Computed values

With MACE-MPA-0+D3(BJ) (machine-learned potential), we obtain for ordered MgZnSn₀.₅Si₀.₅O₄ in Imm2, No. 44 an E_form of -2.3 eV/atom.
With rev-vdW-DF2, we obtain for PdPtSi₂ in P2₁/m, No. 11 (remark: doubtful: it includes the strain energy of another functional's geometry) an E_form of -0.6 eV/atom.
Experimentally, ZrTiO4 (Pbcn) has a formation enthalpy of -2024.1 kJ/mol (298 K). Calculations on ZrTiO4 in P21 with SevenNet-l3i5+D3(BJ) (machine-learned potential) yield an E_form of -3.2 eV/atom.
Calculations on Sn3SiGe4 in P-43m with PET-MAD-S 1.6 (machine-learned potential) yield an E_form of 0.0 eV/atom.
With MACE-MPA-0 (machine-learned potential), we obtain for ordered Cd₀.₂₅Hg₀.₇₅S₀.₂₅Te₀.₇₅ in Pmm2, No. 25 an E_form of -0.2 eV/atom.
Calculations on TiHf₂N₃ in Immm, No. 71 with DFT-PBEsol yield an E_form of -2.0 eV/atom.
Calculations on Al2CS in R3m with DFT-r2SCAN (remark: doubtful: it includes the strain energy of another functional's geometry) yield an E_form of 0.0 eV/atom.
With r2SCAN+rVV10, we obtain for Ba4CdSnAs4 in Cm (remark: doubtful: it includes the strain energy of another functional's geometry) an E_form of -1.0 eV/atom.
Calculations on ordered Al₀.₅In₁.₅O₃ in R3, No. 146 with DFT (LDA) yield an E_form of -2.2 eV/atom.
Calculations on RhAg₃ in Pm3̄m, No. 221 with PET-OMat-S (machine-learned potential) yield an E_form of 0.2 eV/atom.
Calculations on InGaSc2O6 in R3 with MACE-MPA-0 (machine-learned potential) yield an E_form of -2.7 eV/atom.
Calculations on an isolated sheet of NiFeI₄ in P2₁/m, No. 11 (layer count 1) with DFT-r2SCAN (remark: doubtful: it includes the strain energy of another functional's geometry) yield an E_form of -0.5 eV/atom.
Measurements on CaMg2 (P63/mmc) find a formation enthalpy of -39.4 kJ/mol (by acid solution calorimetry). Calculations on CaMg2 in P63/mmc with MACE-MPA-0 (machine-learned potential) yield an E_form of -0.1 eV/atom.
Calculations on MnCrTe₂ in R3m, No. 160 with DFT-PBEsol (remark: doubtful: it includes the strain energy of another functional's geometry) yield an E_form of 0.1 eV/atom.
Calculations on ordered Ta₀.₅Nb₀.₅N in Imm2, No. 44 with PET-OMat-S (machine-learned potential) yield an E_form of -1.2 eV/atom.
Calculations on Ga₆N₅As in P3m1, No. 156 with revPBE (remark: doubtful: it includes the strain energy of another functional's geometry) yield an E_form of -0.1 eV/atom.